{"formula": "AgAl3", "sg": "P4/mmm", "xc": "LDA", "mean atomic volume [Å³/atom]": 15.8}
{"formula": "zinc-blende CdS", "sg": "F-43m", "case": "-1% biaxial strain in the (111) plane", "xc": "LDA", "mean atomic volume [Å³/atom]": 24.1, "lab value": "unstrained CdS (F-43m): volume 24.81 Å³/atom (diffraction)"}
{"formula": "GaCu2", "sg": "I4/mmm", "xc": "PBEsol", "mean atomic volume [Å³/atom]": 12.4}
{"formula": "WTiGe2Si2", "sg": "P4mm", "xc": "PBEsol", "mean atomic volume [Å³/atom]": 14.4}